Benchmark for YbAl3 (Pm-3m)

Longitudinal speed of sound
- calculated, r²SCAN: 5.49 km/s
- expt.: 5.88 km/s (polycrystal, 295 K, resonant ultrasound spectroscopy)